hafnium titanium germanide (HfTiGe2) in Pmma, -3.6% uniaxial strain along [001], other dimensions held by TPSS → density of states within about 0.2 eV of the Fermi energy 0.469 states/eV per atom
intermetallic PdPtSn8 in C222 by LAK → density of states within about 0.2 eV of the Fermi energy 0.311 states/eV per atom
intermetallic Nb2Mo in Fmmm by DFT-PBEsol → density of states within about 0.2 eV of the Fermi energy 0.843 states/eV per atom, mean Fermi velocity ⟨vF⟩ 6.221 10⁵ m/s, GH 61.49 GPa, Young's modulus (Voigt–Reuss–Hill average) 168.2 GPa, unscreened plasma energy averaged over polarisation directions 8.149 eV, directionally averaged resistivity–mean free path product 5.780 10⁻¹⁶ Ω m²
platinum zinc germanide (PtZnGe2) in P-3m1, on the lattice of PtZnSn2 by DFT-PBEsol → density of states within about 0.2 eV of the Fermi energy 0.482 states/eV per atom, mean Fermi velocity ⟨vF⟩ 6.403 10⁵ m/s
hafnium zirconium vanadium nitride (HfZr2V2N5) in R-3m by rSCAN → density of states within about 0.2 eV of the Fermi energy 0.495 states/eV per atom
La2CdGe in Amm2, on the lattice of La2CdSi by DFT (r2SCAN) → density of states within about 0.2 eV of the Fermi energy 0.941 states/eV per atom, mean Fermi velocity ⟨vF⟩ 2.070 10⁵ m/s
Li in Fm-3m, +3% biaxial strain in the (111) plane by MS2 → density of states within about 0.2 eV of the Fermi energy 0.473 states/eV per atom, mean Fermi velocity ⟨vF⟩ 8.323 10⁵ m/s, total energy per atom referenced to zero strain 3.613 meV per atom, mean in-plane stress (negative in compression) 0.880 GPa
NbTi2ZrHfN5 in Imm2, +2% uniaxial strain along [010] by vdW-DF-cx → density of states within about 0.2 eV of the Fermi energy 0.411 states/eV per atom
zirconium titanium silicide (ZrTiSi2) in Pmmn, at 4 GPa by DFT-PBE → density of states within about 0.2 eV of the Fermi energy 0.388 states/eV per atom
intermetallic TaW4Mo3 in Cmmm by revTPSS → density of states within about 0.2 eV of the Fermi energy 0.450 states/eV per atom
AlIn3Sb2Bi2 in Fmm2, -1% uniaxial strain along [010] by DFT-PBE → density of states within about 0.2 eV of the Fermi energy 0.293 states/eV per atom, total energy per atom referenced to zero strain 0.252 meV per atom, uniaxial stress σ (positive in tension) -0.268 GPa
intermetallic MgAuSn in F-43m, on the lattice of MgCuSn by DFT-PBE → density of states within about 0.2 eV of the Fermi energy 0.323 states/eV per atom, mean Fermi velocity ⟨vF⟩ 10.54 10⁵ m/s, unscreened plasma energy averaged over polarisation directions 7.101 eV, directionally averaged resistivity–mean free path product 11.17 10⁻¹⁶ Ω m²
niobium cobalt indium sulfide (Nb2CoInS2) in Pm, +3% biaxial strain in the (001) plane, other dimensions held by DFT-PBE → density of states within about 0.2 eV of the Fermi energy 0.542 states/eV per atom, total energy per atom referenced to zero strain 22.31 meV per atom, mean in-plane stress (negative in compression) 6.743 GPa
WFeBa2O6 double perovskite in Fm-3m, +2% biaxial strain in the (001) plane by DFT-PBE → density of states within about 0.2 eV of the Fermi energy 0.251 states/eV per atom, spin polarization near the Fermi level -100 %, largest atomic spin magnetic moment 3.447 Bohr magnetons; vs experiment: unstrained WFeBa2O6 (I4/m): ordered moment = 3.49 μB (for Fe, 10 K, neutron powder diffraction)
bcc chromium metal by DFT-PBE → density of states within about 0.2 eV of the Fermi energy 0.715 states/eV per atom, mean Fermi velocity ⟨vF⟩ 5.158 10⁵ m/s
TiVP2 in Imm2, +0.8% biaxial strain in the (010) plane by DFT (r2SCAN) → density of states within about 0.2 eV of the Fermi energy 0.539 states/eV per atom, mean Fermi velocity ⟨vF⟩ 2.150 10⁵ m/s, spin polarization near the Fermi level -36.47 %, largest atomic spin magnetic moment 0.618 Bohr magnetons, total energy per atom referenced to zero strain 1.336 meV per atom, mean in-plane stress (negative in compression) 2.008 GPa
rock-salt YSb in Fm-3m, at 2 GPa by DFT-PBEsol → density of states within about 0.2 eV of the Fermi energy 0.149 states/eV per atom, melting point 2265 K, mean Fermi velocity ⟨vF⟩ 7.721 10⁵ m/s; vs experiment: YSb (cubic, Fm-3m) at ambient pressure: melting point = 2310 °C
half-Heusler CuCdSb by DFT-PBEsol → density of states within about 0.2 eV of the Fermi energy 0.332 states/eV per atom, mean Fermi velocity ⟨vF⟩ 8.538 10⁵ m/s
intermetallic TaMo in Cmmm, +1.6% biaxial strain in the (001) plane by DFT-PBEsol → density of states within about 0.2 eV of the Fermi energy 0.686 states/eV per atom, mean Fermi velocity ⟨vF⟩ 6.865 10⁵ m/s, total energy per atom referenced to zero strain 8.298 meV per atom, mean in-plane stress (negative in compression) 4.895 GPa
Hf2SSe2Te in Cm by vdW-DF-C09 (remark: doubtful) → density of states within about 0.2 eV of the Fermi energy 0.085 states/eV per atom
Ru in Fm-3m by DFT (r2SCAN) → density of states within about 0.2 eV of the Fermi energy 1.058 states/eV per atom, mean Fermi velocity ⟨vF⟩ 6.915 10⁵ m/s
WGeSi in I4mm, -3% biaxial strain in the (001) plane by DFT-PBEsol → density of states within about 0.2 eV of the Fermi energy 0.208 states/eV per atom, mean Fermi velocity ⟨vF⟩ 5.102 10⁵ m/s, total energy per atom referenced to zero strain 41.39 meV per atom, mean in-plane stress (negative in compression) -16.07 GPa
Cu6InSn in P4/mmm, +1% biaxial strain in the (001) plane, other dimensions held by PBE+D3(BJ) → density of states within about 0.2 eV of the Fermi energy 0.297 states/eV per atom, mean in-plane stress (negative in compression) 2.600 GPa
intermetallic InPb3 in Fm-3m by LAK → density of states within about 0.2 eV of the Fermi energy 0.595 states/eV per atom